Computed values

At the SevenNet-0 (machine-learned potential) level, W₂TiB₂ (P4/mbm) shows an E_f of -0.61 eV per atom. According to WC, CsLuTe₂ (R3̄m) has a calculated smallest valence-to-conduction band gap at the same k-point of 1.827 eV. At the hybrid DFT (HSE06) level, BaPdIn (P6̄m2) shows a calculated band gap Eg of 0.00 eV. At the PET-OMAD-S+D3(BJ) (machine-learned potential) level, Hf₂GeN₄ (I4̄2d) shows a V/N of 12.2 Å³ per atom. At the hybrid DFT (HSE06) level, Cu₂PdZn₃ (P4/mmm) shows a V/N of 13.5 Å³ per atom. At the DFT-PBEsol level, HgSnAs₂ (I4̄2d) shows a Voigt–Reuss–Hill shear modulus of 23.65 GPa, a Young's modulus (Voigt–Reuss–Hill average) of 62.08 GPa, a stiffness matrix element C11 of 75.19 GPa, a stiffness matrix element C12 of 45.28 GPa, a stiffness matrix element C13 of 45.42 GPa and a stiffness matrix element C33 of 74.23 GPa. According to DFT (LDA), CdSb₂PbO₆ (R3) has a V/N of 14.7 Å³ per atom. At the hybrid DFT (HSE06) level, rhombohedral Sb (R3̄m) (+1% biaxial strain in the (11-20) plane) shows a V/N of 31.6 Å³ per atom. As measured, unstrained Sb (R-3m) has a volume of 29.96 Å³/atom (4 K, diffraction). At the GFN1-xTB (tight binding) level, In₆P₂As₃Sb (Pmm2) shows a lowest zone-centre optic mode frequency (negative when imaginary) of -30.67 cm⁻¹. At the DFT-PBEsol level, NaAgTe (Cmme) shows a calculated smallest valence-to-conduction band gap at the same k-point of 2.163 eV. At the DFT (LDA) level, ordered Sc₀.₂₅In₀.₂₅Al₀.₅N (R3m) (+1.5% biaxial strain in the (0001) plane) shows a V/N of 10.1 Å³ per atom. At the DFT (r2SCAN) level, Sr₂LuPO₆ (Fm3̄m) shows a calculated band gap Eg of 5.61 eV. According to r²SCANh+SOC, RbAgSb2S4 (C2) (on the lattice of RbKSb2S4) (remark: doubtful: a control may not isolate what it is meant to, or may not be quite as described) has a calculated band gap Eg of 2.20 eV. At the DFT-PBEsol level, SrLiAuGeS₂Se₂ (P1) shows an electron effective mass m* of 0.42 m₀. At the DFT-PBEsol level, Rb5AgO2Te (P4/mmm) (remark: doubtful) shows a direction-averaged hole mass mh (harmonic mean) of 1.905 m₀. At the DFT-PBEsol level, ordered Mg₀.₄Cd₀.₂Zn₀.₄O (R3m) shows a stiffness matrix element C13 of 87.47 GPa, a stiffness matrix element C33 of 207.6 GPa, a stiffness matrix element C44 of 29.10 GPa, a polycrystalline Poisson's ratio ν (Hill average) of 0.368, a vL (polycrystal) of 5.898 km/s and a speed of sound (shear waves, polycrystal) of 2.694 km/s. According to SCAN, Pb₂SnS₂Te (P3̄m1) (-1.2% uniaxial strain along [0001]) has a V/N of 28.1 Å³ per atom. According to TPSS, Mg₃GeO (Pm3̄m) has a V/N of 15.2 Å³ per atom. According to vdW-DF3-opt2, ordered Al₀.₂₅Ga₀.₇₅SeF (P3m1) has a V/N of 21.5 Å³ per atom. According to DFT-PBEsol, paratellurite (TeO₂) (-1% biaxial strain in the (110) plane) (remark: without LO-TO splitting) has a highest-frequency Γ mode without LO–TO splitting of 721 cm⁻¹. As measured, unstrained TeO2 (P43212) has a highest zone-centre phonon of 786 cm⁻¹ (single crystal, 85 K, Raman scattering). At the MS2 level, RbKPdH₂ (I4mm) shows a calculated smallest valence-to-conduction band gap at the same k-point of 1.286 eV. At the PBEsol+SOC level, ordered ZrAuGa₀.₅Al₀.₅ (P6̄m2) shows a near-Fermi-level density of states (DOS, window half-width ≈ 0.2 eV) of 0.797 states/eV per atom. At the DFT-PBEsol level, CrCo₂Zn (Fm3̄m) (remark: without LO-TO splitting) shows a highest-frequency Γ mode without LO–TO splitting of 263 cm⁻¹. According to DFT-PBEsol, Ba2P (Fm-3m) has an E_f of -0.87 eV per atom. According to PET-OMat-S (machine-learned potential), Nb4TaCN4 (P-6m2) has a stiffness matrix element C44 of 176.5 GPa, a polycrystalline Poisson's ratio ν (Hill average) of 0.236, a vL (polycrystal) of 7.898 km/s, a speed of sound (shear waves, polycrystal) of 4.642 km/s and a θD^el of 684.6 K. At the DFT (LDA) level, CdAl₂ (Fm3̄m) shows a lowest zone-centre optic mode frequency (negative when imaginary) of 206.1 cm⁻¹. At the DFT-PBEsol level, ordered GeS₀.₅Se₀.₅Te (C2) (on the lattice of Sn2SSeTe2) shows a calculated band gap Eg of 0.49 eV. At the hybrid DFT (HSE06) level, Tl₂SnCd₂Te₄ (C2/m) (on the lattice of Tl2SnZn2Te4) shows a calculated smallest valence-to-conduction band gap at the same k-point of 1.405 eV. According to hybrid DFT (HSE06), FrBiBr₆ (R3̄) (+0.75% biaxial strain in the (11-20) plane) has a calculated band gap Eg of 1.21 eV. According to DFT-PBEsol, GaBr₂I (P6₃/mmc) (-1% biaxial strain in the (11-20) plane) has a V/N of 39.0 Å³ per atom. According to DFT-PBEsol, In₂Ga₃N₃Bi₂ (R3m) has a V/N of 18.7 Å³ per atom. According to HISS, TaSi (Cmcm) has a lowest zone-centre optic mode frequency (negative when imaginary) of 153.8 cm⁻¹.